Simulation summary

Task: estimate the GFN1-xTB (tight binding) result for hcp Ru (space group P6_3/mmc) ((0001) biaxial strain, ε = +1.6%) (remark: without LO-TO splitting).
Answer: top zone-centre optical mode 199 1/cm

Task: estimate the r2SCAN result for AuCd4 (space group I4/m) (on the lattice of AuAg4).
Answer: average DOS within approximately ±0.2 eV of the Fermi level 0.261 states/eV per atom

Q: What does PBEsol give for YSi2 (space group Cmcm)?
A: The average DOS within approximately ±0.2 eV of the Fermi level is 0.452 states/eV per atom.

Q: What does HSEsol+SOC give for Sn3N4 (space group Pnma) (remark: doubtful)?
A: The hole effective mass (harmonic mean over directions) is 0.842 mₑ.

Q: What does r2SCAN give for In5GaP2As4 (space group P4mm)?
A: The heat of formation is -0.1 eV per atom.

Task: estimate the PET-OMAD-S (machine-learned potential) result for Ta4AlGe (space group I422).
Answer: isotropic shear modulus μ (Hill approximation) 91.89 GPa, Young's modulus (Voigt–Reuss–Hill average) 236.4 GPa, stiffness matrix element C11 271.4 GPa, stiffness matrix element C12 158.5 GPa, stiffness matrix element C13 128.2 GPa and stiffness matrix element C33 287.6 GPa

Task: estimate the r2SCAN result for NiAs-type TiS.
Answer: average volume per atom 15 Å^3/atom
Experiment gives it a volume of 15.18 Å³/atom (diffraction).

Q: What does PET-OMat-S+D3(BJ) (machine-learned potential) give for Cd2Hg6S5Se3 (space group P3m1)?
A: The stiffness matrix element C44 is 13.02 GPa, the ν_H is 0.370, the polycrystalline longitudinal sound velocity is 3.220 km s⁻¹, the polycrystalline transverse sound velocity is 1.463 km s⁻¹ and the Debye temperature Θ_D from the average sound velocity is 163.5 K.

Task: estimate the SevenNet-0 (machine-learned potential) result for Ba2SrHf3O9 (space group P4/mmm).
Answer: B_0 164 GPa

Task: estimate the N12 result for Sn3Pb3S2Te4 (space group Pm) (-0.5% [100] uniaxial strain).
Answer: average volume per atom 31 Å^3/atom

Task: estimate the PBEsol result for Sc4Sb3Se (space group Cmmm) ((001) biaxial strain, ε = -0.5%).
Answer: calculated band-gap energy 0.0 eV

Q: What does r2SCAN give for BaPbHf2O6 (space group Pmm2) (+4.5% shear, axes [001] and [010])?
A: The electron band mass is 0.93 mₑ.

Q: What does PBEsol give for Fe2PdNi5 (space group Pmmm)?
A: The magnetic moment per atom is 1.2 μB/atom.

Q: What does r2SCAN give for Fe4AlSi3 (space group P4/mmm) ((100) biaxial strain, ε = -1.6%)?
A: The calculated band-gap energy is 0.0 eV.

Q: What does HSE06 give for CsRb3P2Br10 (space group Pmm2)?
A: The B_0 is 9 GPa.

Task: estimate the HSE06 result for Ca3Ir2O6 (space group R-3c).
Answer: calculated minimum direct band gap 2.740 eV